{"formula": "benitoite-type BaTiSi3O9", "case": "+1% biaxial strain in the (10-10) plane, other dimensions held", "xc": "r²SCANh", "calculated band gap Eg [eV]": 4.57}
{"formula": "rhombohedral BiFe2AlO6", "sg": "R3", "case": "+1.2% shear strain between [1-100] and [0001]", "xc": "DFT-PBE", "net spin moment [Bohr magnetons per atom]": 0.00}
{"formula": "rhombohedral ScSb3Se4Te2", "sg": "R3m", "case": "-1% biaxial strain in the (0001) plane", "xc": "PBE+D3(BJ)", "volume per atom [A^3/atom]": 26.9}
{"formula": "SnGe9", "sg": "Imm2", "xc": "MACE-MPA-0 (machine-learned potential)", "Hill-averaged shear modulus GH [GPa]": 35.60, "isotropic Young's modulus in the Voigt–Reuss–Hill (VRH) scheme [GPa]": 90.81, "VRH Poisson's ratio": 0.276, "empirically estimated Vickers hardness [GPa]": 5.376, "longitudinal wave velocity of the polycrystalline aggregate [km s⁻¹]": 4.676, "transverse elastic wave velocity in the polycrystal [km s⁻¹]": 2.603}
{"formula": "rhombohedral In4GaSb2As3", "sg": "R3m", "xc": "PET-MAD-S 1.6 (machine-learned potential)", "volume per atom [A^3/atom]": 29.9}
{"formula": "CsCl-type MgAu", "xc": "SevenNet-l3i5 (machine-learned potential)", "highest Gamma-point phonon wavenumber of the calculated cell [cm-1]": 224.4}
{"formula": "orthorhombic SrPbZr2S6", "sg": "Pmm2", "xc": "DFT-PBEsol", "enthalpy of formation [eV per atom]": -1.38}
{"formula": "monoclinic Sn5ZnO6", "sg": "Cm", "xc": "DFT-PBEsol", "mean bond length between the Sn site and its 5 nearest neighbours [Å]": 2.511}
{"formula": "trigonal Se", "case": "+1% biaxial strain in the (0001) plane", "xc": "PBE+D3(BJ)", "remark": "doubtful: it relaxed to a cell whose proportions differ from the given one's by over 8%", "E_strained − E_unstrained [meV per atom]": 0.351, "direction-averaged in-plane stress σip (positive for tension) [GPa]": 0.290}
{"formula": "trigonal In2AlN3", "sg": "P3m1", "case": "+2% biaxial strain in the (0001) plane, other dimensions held", "xc": "MACE-MPA-0+D3(BJ) (machine-learned potential)", "E_strained − E_unstrained [meV per atom]": 9.975, "direction-averaged in-plane stress σip (positive for tension) [GPa]": 5.549}
{"formula": "YScAl2O6", "sg": "P-3m1", "xc": "MACE-MPA-0 (machine-learned potential)", "single-crystal elastic constant C44 [GPa]": 136.3, "VRH Poisson's ratio": 0.287, "longitudinal wave velocity of the polycrystalline aggregate [km s⁻¹]": 8.315, "transverse elastic wave velocity in the polycrystal [km s⁻¹]": 4.541, "θD from the mean sound velocity [K]": 671.7}
{"formula": "Zn2TiGeO6", "sg": "R3", "xc": "rigid-ion Morse (force field)", "B0 [GPa]": 178}
{"formula": "tetragonal Ba2ZrPbO6", "sg": "P4/mmm", "case": "+1% uniaxial strain along [001]", "xc": "DFT-PBEsol", "a [Å]": 4.223, "lattice parameter c [Å]": 8.504, "density [g/cm^3]": 7.326, "average distance from each atom to its closest neighbor [Å]": 2.274, "smallest first-neighbour distance of zirconium [Å]": 2.073, "longest Zr–neighbour distance in the first coordination sphere [Å]": 2.111}
{"formula": "trigonal ordered WSe1.5Te0.5", "sg": "P3m1", "xc": "DFT-r2SCAN", "remark": "doubtful: it includes the strain energy of another functional's geometry", "enthalpy of formation [eV per atom]": -0.45}
{"formula": "Ru5Rh", "sg": "P-3m1", "xc": "r²SCAN+rVV10", "electronic density of states near the Fermi level (within about 0.4 eV) [states/eV per atom]": 0.858}
{"formula": "tetragonal ScInAl2N4", "sg": "I-4", "case": "+2.4% uniaxial strain along [001]", "xc": "DFT-r2SCAN", "E_strained − E_unstrained [meV per atom]": 2.383, "uniaxial stress σ (positive in tension) [GPa]": 2.672}
{"formula": "trigonal Pt4SSe4Te3", "sg": "P3m1", "case": "+1.5% biaxial strain in the (0001) plane", "xc": "PBE+D3(BJ)", "E_strained − E_unstrained [meV per atom]": 5.186, "direction-averaged in-plane stress σip (positive for tension) [GPa]": 2.630}
{"formula": "cubic YGa3", "sg": "Pm-3m", "xc": "DFT (LDA)", "electronic density of states near the Fermi level (within about 0.2 eV) [states/eV per atom]": 0.380}
{"formula": "CdI2-type SiS2", "xc": "PET-MAD-S 1.6 (machine-learned potential)", "remark": "doubtful: it includes the strain energy of another functional's geometry", "relative energy vs. the Ibam polymorph [meV per atom]": 133.1}
{"formula": "YScGaN3", "sg": "Imm2", "xc": "SevenNet-0 (machine-learned potential)", "volume per atom [A^3/atom]": 12.2}
{"formula": "tetragonal Pb2ZrSnO6", "sg": "P4/mmm", "xc": "DFT-r2SCAN", "remark": "doubtful", "directional harmonic mean hole mass ⟨1/mh*⟩⁻¹ [mₑ]": 1.642}
{"formula": "B2 W0.5Mo0.5", "xc": "DFT (LDA)", "electronic density of states near the Fermi level (within about 0.2 eV) [states/eV per atom]": 0.530, "Hill-averaged shear modulus GH [GPa]": 143.6, "isotropic Young's modulus in the Voigt–Reuss–Hill (VRH) scheme [GPa]": 373.7, "relative energy vs. the Cmme polymorph [meV per atom]": -15.50, "VRH Poisson's ratio": 0.301, "longitudinal wave velocity of the polycrystalline aggregate [km s⁻¹]": 5.755}
{"formula": "trigonal CdZnSSe", "sg": "P3m1", "xc": "DFT (LDA)", "calculated band gap Eg [eV]": 0.56, "expt.": "Cd0.5Zn0.5S0.5Se0.5 (wurtzite, P63mc): band gap 2.43 eV (film, 300 K, optical transmission)"}
{"formula": "orthorhombic Al3P2As", "sg": "Imm2", "case": "+1.6% biaxial strain in the (001) plane", "xc": "GFN1-xTB (tight binding)", "volume per atom [A^3/atom]": 21.7}